Simulation summary

Within PET-OMat-S (machine-learned potential), ZrNb5CN5 (#156) is found to have a formation energy of -1.06 eV per atom.
CrMoN2 (#194) was studied in MACE-MPA-0 (machine-learned potential), where its formation energy equals -0.45 eV per atom.
Within DFT (PBE), Ta2Mo3Co3 (Amm2) is found to have a formation energy of 0.17 eV per atom.
Within DFT (r2SCAN), ordered Hf0.25Ti0.75O2 (#13) (P2/c ordering, 25% unlike pairs) (remark: doubtful: it includes the strain energy of another functional's geometry) is found to have a formation energy of -3.49 eV per atom.
Within SevenNet-0 (machine-learned potential), La6CdInC2 (#123) is found to have a formation energy of -0.33 eV per atom.
ordered Mg0.5Cd0.5S (#122) was studied in SevenNet-l3i5+D3(BJ) (machine-learned potential), where its formation energy equals -1.09 eV per atom.
Within PW91, ordered Zr0.5Ti0.5VO4 (#44) (remark: doubtful: it includes the strain energy of another functional's geometry) is found to have a formation energy of -2.80 eV per atom.
Within SevenNet-l3i5 (machine-learned potential), W3NbGe2Si6 (#12) is found to have a formation energy of -0.29 eV per atom.
Within DFT (LDA), Pb2SnI6 (#156) (remark: doubtful: it includes the strain energy of another functional's geometry) is found to have a formation energy of -0.89 eV per atom.
Within LAK, rutile SnO2 (remark: doubtful: it includes the strain energy of another functional's geometry) is found to have a formation energy of -2.00 eV per atom. In experiments on it, the formation enthalpy is -580.7 kJ/mol (tetragonal, 298 K).
Mg6S5Se (P3m1) was studied in SevenNet-0 (machine-learned potential), where its formation energy equals -1.38 eV per atom.
Within SevenNet-l3i5 (machine-learned potential), Co4NiSn10 (#139) is found to have a formation energy of -0.11 eV per atom.
Within DFT (PBEsol), Ra2SrP2O8 (#166) is found to have a formation energy of -2.94 eV per atom.
ScNbVMo (Pm) was studied in PET-OMAD-S (machine-learned potential), where its formation energy equals 0.13 eV per atom.
Within r2SCAN+rVV10, HgSnSe2 (#166) (remark: doubtful: it includes the strain energy of another functional's geometry) is found to have a formation energy of -0.29 eV per atom.
T1-phase NaNbO3 was studied in DFT (PBE) (remark: doubtful: it includes the strain energy of another functional's geometry), where its formation energy equals -2.50 eV per atom. Measurements on NaNbO3 (orthorhombic perovskite, Pbcm) find a formation enthalpy of -1299 kJ/mol (powder, 298 K, oxide melt solution calorimetry with thermochemical cycle).